| Crystal | Space group | System | Theory | Remark | Result | experiment |
|---|---|---|---|---|---|---|
| MgSiN2 | P-6m2, no. 187 | - | r2SCAN | - | volume 9.7 Å³/atom | - |
| Ca2ZrTiO6 | P4/mmm | at 3 GPa | rigid-ion Morse (force field) | - | volume 12.6 Å³/atom | - |
| Sn2Si3C4Ge | R3m, no. 160 | - | LDA | - | formation energy 0.45 eV/atom | - |
| SnZnCd | P-6m2, no. 187 | P = 8 GPa | PBEsol | - | density of states within about 0.2 eV of the Fermi level 0.395 states/eV per atom | - |
| WC-type NbN | - | - | PET-MAD-S 1.6 (machine-learned potential) | - | volume 11.0 Å³/atom | volume = 10.44 Å³/atom (diffraction) |
| B2 HfRu | Pm-3m | -3% biaxial strain in the (110) plane, other dimensions held | PBEsol | - | mean distance to the nearest neighbour 2.696 Å; shortest distance from Ru to its first shell of neighbours 2.696 Å; longest distance from Ru to its first shell of neighbours 2.752 Å | - |
| FePI | Pmn21 | - | SevenNet-0 (machine-learned potential) | - | formation energy -0.11 eV/atom | - |
| Zn5Mg3O8 | Pm, no. 6 | - | WC | doubtful: it includes the strain energy of another functional's geometry | formation energy -1.90 eV/atom | - |